Formula, Symmetry, System, Functional, Remark, Result, experiment
ZrTaC2, "P4/mmm, No. 123", -, DFT-PBEsol, -, ρph(300 K) in the ab plane 18.24 μΩ cm; phonon resistivity ρph parallel to c at T = 300 K 13.99 μΩ cm; electron-phonon interaction constant lambda 0.578; electronic MFP λe (T = 300 K) 6.443 nm, -
TaMoCO, "P3m1, No. 156", same cell size and shape as TaMoCN, DFT-PBEsol, -, ρph(300 K) in the ab plane 51.34 μΩ cm; phonon resistivity ρph parallel to c at T = 300 K 153.4 μΩ cm; electron-phonon interaction constant lambda 1.568; electronic MFP λe (T = 300 K) 1.635 nm, -
Cu, Fm-3m, +1.5% biaxial strain in the (001) plane, DFT-r2SCAN, -, ρph(300 K) in the ab plane 1.735 μΩ cm; phonon resistivity ρph parallel to c at T = 300 K 1.756 μΩ cm; electron-phonon interaction constant lambda 0.128; electronic MFP λe (T = 300 K) 39.20 nm, "unstrained Cu (Fm-3m): electron–phonon coupling constant = 0.08 (femtosecond pump-probe reflectivity); unstrained Cu (fcc, Fm-3m): resistivity = 1.69 μΩ cm (298 K), resistivity = 1.7 μΩ cm (bulk)"
ZrScN2, "P4/mmm, No. 123", periodic 1/1 multilayer, DFT-PBEsol, -, ρph(300 K) in the ab plane 9.976 μΩ cm; phonon resistivity ρph parallel to c at T = 300 K 9.660 μΩ cm; electron-phonon interaction constant lambda 0.394; electronic MFP λe (T = 300 K) 11.27 nm, -
epsilon-TiH2, I4/mmm, -, DFT-PBEsol, doubtful, ρph(300 K) in the ab plane 24.58 μΩ cm; phonon resistivity ρph parallel to c at T = 300 K 22.64 μΩ cm; electron-phonon interaction constant lambda 0.252, "TiH2 (Fm-3m): resistivity = 71 μΩ cm (polycrystal, 298 K, AC impedance at 10 Hz)"
CaZn5, "P6/mmm, No. 191", -, DFT-PBEsol, -, ρph(300 K) in the ab plane 13.90 μΩ cm; phonon resistivity ρph parallel to c at T = 300 K 9.505 μΩ cm; electron-phonon interaction constant lambda 0.423; electronic MFP λe (T = 300 K) 10.71 nm, -
VN, P-62m, on the lattice of TaN, DFT-r2SCAN, -, ρph(300 K) in the ab plane 43.99 μΩ cm; phonon resistivity ρph parallel to c at T = 300 K 90.40 μΩ cm; electronic MFP λe (T = 300 K) 4.763 nm, "unstrained VN (Fm-3m): resistivity = 85 μΩ cm (295 K, handbook value)"
WMoCAl, "P3m1, No. 156", same cell size and shape as WMoCSi, DFT-r2SCAN, -, ρph(300 K) in the ab plane 28.48 μΩ cm; phonon resistivity ρph parallel to c at T = 300 K 62.85 μΩ cm; electron-phonon interaction constant lambda 0.544; electronic MFP λe (T = 300 K) 3.672 nm, -
yttrium nickel borocarbide (YNi2B2C), "I4/mmm, No. 139", "under biaxial strain of -3% in the (001) plane, other dimensions fixed", DFT-PBEsol, -, ρph(300 K) in the ab plane 27.20 μΩ cm; phonon resistivity ρph parallel to c at T = 300 K 29.81 μΩ cm; electron-phonon interaction constant lambda 0.656; electronic MFP λe (T = 300 K) 4.445 nm, "unstrained YNi2B2C (I4/mmm): resistivity = 50 μΩ cm (polycrystal, 300 K, four-probe)"
B11 ZrAg, -, at 3 GPa, DFT-PBEsol, -, ρph(300 K) in the ab plane 13.30 μΩ cm; phonon resistivity ρph parallel to c at T = 300 K 14.82 μΩ cm; electron-phonon interaction constant lambda 0.264; electronic MFP λe (T = 300 K) 9.633 nm, -
α-scandium, -, -, DFT-r2SCAN, -, ρph(300 K) in the ab plane 84.45 μΩ cm; phonon resistivity ρph parallel to c at T = 300 K 34.53 μΩ cm; electron-phonon interaction constant lambda 0.630; electronic MFP λe (T = 300 K) 1.870 nm, "resistivity = 70.9 μΩ cm (in the basal plane, 295 K, handbook value), resistivity = 26.9 μΩ cm (along c, 295 K, handbook value)"
palladium (Pd), "Fm-3m, No. 225", +1.5% (001) biaxial strain, DFT-r2SCAN, -, ρph(300 K) in the ab plane 9.730 μΩ cm; phonon resistivity ρph parallel to c at T = 300 K 10.20 μΩ cm; electron-phonon interaction constant lambda 0.415; electronic MFP λe (T = 300 K) 7.413 nm, "unstrained Pd (Fm-3m): resistivity = 10.8 μΩ cm (bulk value); unstrained Pd (fcc, Fm-3m): resistivity = 10.5 μΩ cm (273 K, conductivity)"
platinum (Pt), "Fm-3m, No. 225", -1.2% (001) biaxial strain, DFT-r2SCAN, -, ρph(300 K) in the ab plane 9.873 μΩ cm; phonon resistivity ρph parallel to c at T = 300 K 9.594 μΩ cm; electron-phonon interaction constant lambda 0.667; electronic MFP λe (T = 300 K) 5.289 nm, "unstrained Pt (Fm-3m): resistivity = 9.81 μΩ cm (bulk), resistivity = 10 μΩ cm (293 K), electron–phonon coupling constant = 0.6 (empirical, from tunnelling, Tc and specific heat)"
rock-salt ZrC, Fm-3m, +2.25% biaxial strain in the (001) plane, DFT-PBEsol, -, ρph(300 K) in the ab plane 20.09 μΩ cm; phonon resistivity ρph parallel to c at T = 300 K 17.51 μΩ cm; electron-phonon interaction constant lambda 0.197; electronic MFP λe (T = 300 K) 18.47 nm, "unstrained ZrC (cubic (A1), Fm-3m): resistivity = 42 μΩ cm"
IrO2, P42/mnm, -, DFT-r2SCAN, -, ρph(300 K) in the ab plane 7.436 μΩ cm; phonon resistivity ρph parallel to c at T = 300 K 12.46 μΩ cm; electron-phonon interaction constant lambda 0.168; electronic MFP λe (T = 300 K) 15.40 nm, "resistivity = 28 μΩ cm (rutile, single crystal, in the basal plane, 300 K, resistivity), resistivity = 49 μΩ cm (rutile, single crystal, along c, 300 K, resistivity)"
NiAs-type SnCu, -, -, DFT-PBEsol, -, ρph(300 K) in the ab plane 5.012 μΩ cm; phonon resistivity ρph parallel to c at T = 300 K 6.657 μΩ cm; electron-phonon interaction constant lambda 0.321; electronic MFP λe (T = 300 K) 17.02 nm, -
Nb2GaC MAX phase, P63/mmc, -, DFT-PBEsol, -, ρph(300 K) in the ab plane 16.91 μΩ cm; phonon resistivity ρph parallel to c at T = 300 K 42.63 μΩ cm; electron-phonon interaction constant lambda 0.389; electronic MFP λe (T = 300 K) 6.745 nm, -
Nb2WCN2, "P3m1, No. 156", -, DFT-PBEsol, doubtful, ρph(300 K) in the ab plane 29.10 μΩ cm; phonon resistivity ρph parallel to c at T = 300 K 89.47 μΩ cm; electron-phonon interaction constant lambda 0.157; electronic MFP λe (T = 300 K) 11.73 nm, -
Zr2HfN3, "P-3m1, No. 164", same cell size and shape as Zr2TiN3, DFT-PBEsol, -, ρph(300 K) in the ab plane 9.199 μΩ cm; phonon resistivity ρph parallel to c at T = 300 K 9.638 μΩ cm; electron-phonon interaction constant lambda 0.601; electronic MFP λe (T = 300 K) 7.609 nm, -
strontium digallide (SrGa2), "P6/mmm, No. 191", -, DFT-PBEsol, -, ρph(300 K) in the ab plane 24.84 μΩ cm; phonon resistivity ρph parallel to c at T = 300 K 56.98 μΩ cm; electron-phonon interaction constant lambda 0.380; electronic MFP λe (T = 300 K) 6.930 nm, -
rock-salt zirconium(III) nitride, "Fm-3m, No. 225", "under biaxial strain of +3.6% in the (001) plane, other dimensions fixed", DFT-PBEsol, -, ρph(300 K) in the ab plane 18.55 μΩ cm; phonon resistivity ρph parallel to c at T = 300 K 13.14 μΩ cm; electron-phonon interaction constant lambda 0.869; electronic MFP λe (T = 300 K) 4.392 nm, "unstrained ZrN (Fm-3m): electron–phonon coupling constant = 0.67; unstrained ZrN (fcc, Fm-3m): resistivity = 21 μΩ cm; unstrained ZrN (rock-salt, Fm-3m): resistivity = 13.6 μΩ cm (bulk, approximate)"
TiMoN2, "P-6m2, No. 187", same cell size and shape as HfMoN2, DFT-PBEsol, doubtful, ρph(300 K) in the ab plane 110.8 μΩ cm; phonon resistivity ρph parallel to c at T = 300 K 156.4 μΩ cm; electron-phonon interaction constant lambda 1.476; electronic MFP λe (T = 300 K) 1.043 nm, -
delta-tungsten monocarbide, -, -, DFT-PBEsol, -, ρph(300 K) in the ab plane 11.08 μΩ cm; phonon resistivity ρph parallel to c at T = 300 K 11.22 μΩ cm; electron-phonon interaction constant lambda 0.155; electronic MFP λe (T = 300 K) 25.13 nm, "resistivity = 19 μΩ cm, resistivity = 19.2 μΩ cm (printed as conductivity)"
RhCu, P3m1, -, DFT-PBEsol, -, ρph(300 K) in the ab plane 10.98 μΩ cm; phonon resistivity ρph parallel to c at T = 300 K 13.27 μΩ cm; electron-phonon interaction constant lambda 0.304; electronic MFP λe (T = 300 K) 7.123 nm, -
hexagonal close-packed osmium, -, -, DFT-PBEsol, -, ρph(300 K) in the ab plane 8.053 μΩ cm; phonon resistivity ρph parallel to c at T = 300 K 5.391 μΩ cm; electron-phonon interaction constant lambda 0.412; electronic MFP λe (T = 300 K) 8.679 nm, "resistivity = 9.5 μΩ cm (hexagonal close packed, 293 K), resistivity = 9.52 μΩ cm (293 K, soft), electron–phonon coupling constant = 0.39 (by McMillan's formula, from Tc and Debye temperature, mu* = 0.13)"
Ti2CN, "P4/mmm, No. 123", periodic 1/1 multilayer, DFT-r2SCAN, -, ρph(300 K) in the ab plane 16.63 μΩ cm; phonon resistivity ρph parallel to c at T = 300 K 14.00 μΩ cm; electron-phonon interaction constant lambda 0.490; electronic MFP λe (T = 300 K) 6.594 nm, -
CuAl3, "P4/mmm, No. 123", -, DFT-r2SCAN, -, ρph(300 K) in the ab plane 3.348 μΩ cm; phonon resistivity ρph parallel to c at T = 300 K 5.021 μΩ cm; electron-phonon interaction constant lambda 0.320; electronic MFP λe (T = 300 K) 20.83 nm, -
TaTiC2, "P-4m2, No. 115", -, DFT-PBEsol, -, ρph(300 K) in the ab plane 14.90 μΩ cm; phonon resistivity ρph parallel to c at T = 300 K 15.18 μΩ cm; electron-phonon interaction constant lambda 0.350; electronic MFP λe (T = 300 K) 9.126 nm, -
LaRuSi3, "I4mm, No. 107", -, DFT-PBEsol, -, ρph(300 K) in the ab plane 27.28 μΩ cm; phonon resistivity ρph parallel to c at T = 300 K 17.74 μΩ cm; electronic MFP λe (T = 300 K) 7.883 nm, -
RuMo, "R-3m, No. 166", -, DFT-PBEsol, -, ρph(300 K) in the ab plane 13.59 μΩ cm; phonon resistivity ρph parallel to c at T = 300 K 19.55 μΩ cm; electron-phonon interaction constant lambda 1.073; electronic MFP λe (T = 300 K) 4.149 nm, -
ScAu2, "I4/mmm, No. 139", -, DFT-r2SCAN, -, ρph(300 K) in the ab plane 9.576 μΩ cm; phonon resistivity ρph parallel to c at T = 300 K 11.22 μΩ cm; electron-phonon interaction constant lambda 0.174; electronic MFP λe (T = 300 K) 16.80 nm, -
D022 TiAl3, I4/mmm, at 3 GPa, DFT-r2SCAN, -, ρph(300 K) in the ab plane 8.596 μΩ cm; phonon resistivity ρph parallel to c at T = 300 K 9.338 μΩ cm; electron-phonon interaction constant lambda 0.162; electronic MFP λe (T = 300 K) 17.05 nm, "TiAl3 (I4/mmm): resistivity = 20 μΩ cm (film, approximate value)"